- Au1 Ta1 (Cmcm): HSE06 computed band gap E_g 0.00 eV
- ordered Sb₂S₁.₅Se₀.₅Te (R3m): r2SCAN+D3(BJ) (remark: without LO-TO splitting) ω_max(Γ) 253 cm-1
- Al1 O3 Ti1 (R3̄), (0001) in-plane biaxial strain of -0.5%: r²SCAN unit cell dimension a 4.870 Å, c 13.81 Å, calculated density 4.314 g cm⁻³, ⟨d_NN⟩ 1.881 Å, min. O–1NN distance 1.850 Å, distance from O to its farthest first-shell neighbor 2.101 Å
- SnSiO4 (P63): PBEsol hole conductivity effective mass (directional harmonic mean) 2.984 m_e, highest Gamma-point phonon wavenumber of the calculated cell 1128 cm-1
- Cd1 Ge1 K2 S4 (C2): r2SCAN+D3(BJ) low-frequency dielectric constant 9.7
- Au3 Li1 Zn2 (P4/mmm): mBEEF DOS within ~0.4 eV of E_F 0.249 states/eV per atom
- double perovskite LiLa₂NbO₆, strained +1.5% in shear between [001] and [010]: BEEF-vdW E_strain 0.584 meV/atom, tangential stress 0.929 GPa
- Au1 Br3 (R3̄m): vdW-DF3-opt2 average volume per atom 29.8 Å³/atom; vs observed: Au1 Br3 (P21/c): volume 30.66 Å³/atom (diffraction)
- Sn1 Te4 Zn3 (I4̄2m): PBEsol min. optical phonon freq. at Γ (imag. as negative) 23.30 cm-1
- InGa3AsN3 (Pm): PET-OMAD-S (machine-learned potential) v_L (polycrystal) 5.543 km s⁻¹, shear sound speed (polycrystalline) 2.898 km s⁻¹, Debye characteristic temperature from elastic data 393.6 K
- ordered Cd₀.₂₅Hg₀.₂₅Zn₀.₅Se₀.₇₅Te₀.₂₅ (P1): WC (remark: doubtful: it includes the strain energy of another functional's geometry) formation energy per atom -0.47 eV atom⁻¹
- C5 Mo1 Si3 Ti1 (P3m1), (0001) in-plane biaxial strain of +1%: PET-OMat-S (machine-learned potential) average volume per atom 11.7 Å³/atom
- ordered Mg₀.₇₅Cd₀.₂₅As₂ (C222): PBEsol v_L (polycrystal) 3.774 km s⁻¹, shear sound speed (polycrystalline) 1.927 km s⁻¹, Debye characteristic temperature from elastic data 223.0 K
- ordered Sn₀.₆Si₀.₄ (R3̄m): HSE06 average volume per atom 28.6 Å³/atom
- Al2 Co3 Nb1 (P4/mmm), pressurized to 20 GPa: PBEsol average volume per atom 11.1 Å³/atom
- Zr6PdSb (Pm-3): MACE-MPA-0 (machine-learned potential) formation energy per atom -0.40 eV atom⁻¹
- B4 Cr1 V1 (Pmmm): PBEsol net magnetization 0.13 μB per atom
- Mg1 O4 Se1 (Pmn2₁): LDA hole conductivity effective mass (directional harmonic mean) 2.402 m_e
- Br1 In1 (Fm3̄m): optB88-vdW (remark: without LO-TO splitting) ω_max(Γ) 64 cm-1
- Hf1 Y1 Zr1 (P3m1): PBEsol min. optical phonon freq. at Γ (imag. as negative) 55.91 cm-1
- Bi1 Lu1 O4 (C2/c): HSE06 computed direct band gap 2.341 eV
- MoRuIrO6 (P3m1), -1% biaxial strain in the (0001) plane: PBEsol min. optical phonon freq. at Γ (imag. as negative) 150.2 cm-1
- inverse Heusler Mn₂RuSn, (111) in-plane biaxial strain of -0.5%: SevenNet-l3i5 (machine-learned potential) E_strain 0.226 meV/atom, half-trace of the in-plane stress tensor (compression negative) -0.470 GPa
- chalcopyrite MgSiN₂, +1.5% uniaxial strain parallel to [110]: HSE06+BSE BSE refractive index at 589 nm 2.141
- As3 Bi1 Si1 Sn1 Zn2 (P1): LDA (remark: doubtful: it includes the strain energy of another functional's geometry) formation energy per atom -0.04 eV atom⁻¹
- ordered Hg₀.₄Zn₀.₆S (R3m): LDA hole conductivity effective mass (directional harmonic mean) 0.221 m_e, G_VRH 25.44 GPa, Young's modulus E in the Hill approximation 68.58 GPa, elastic constant C11 104.3 GPa, elastic constant C12 57.12 GPa
- Ag8 F6 S1 (R3̄): SevenNet-0 (machine-learned potential) (remark: without LO-TO splitting) ω_max(Γ) 284 cm-1
- Al1 In2 Sc3 (P4/mmm): rMS-RPBEl DOS within ~0.2 eV of E_F 0.786 states/eV per atom
- Co1 Cu8 (I4/mmm): r²SCAN average volume per atom 11.5 Å³/atom
- Ca1 S3 Sn1 (Pnma): PBEsol formation energy per atom -1.06 eV atom⁻¹
- rhombohedral KNbO₃ (R3m), +3% uniaxial strain parallel to [112̄0]: PET-MAD-S 1.6 (machine-learned potential) E_strain 3.065 meV/atom, uniaxial stress (tension positive) 3.112 GPa
- Ag2 O7 P2 (C2/m): r2SCAN+D4 formation energy per atom -1.58 eV atom⁻¹